DFT results

| Formula | Symmetry | Case | Theory | Result | experiment |
|---|---|---|---|---|---|
| cubic SrTiO3 | Pm-3m | K substituting for Sr, 1 in 7 | SevenNet-0 (machine-learned potential) | substitution energy E_sub 3.75 eV | - |
| AsPS3 | P21/c, #14 | free-standing 2D crystal, layer count 1 | HSE06@PBE | conduction band minimum below the vacuum level 3.38 eV | - |
| TiO2 | Pnma | - | HSE | calculated Eg^dir 4.928 eV | TiO2 (anatase, I41/amd): smallest direct gap 3.98 eV (experiment quoted from earlier work) |
| HfSnO4 | Cmmm | - | HSE06@PBE | calculated largest energy gap near the Fermi level 3.886 eV; calculated E_LUMO − E_HOMO 3.886 eV | - |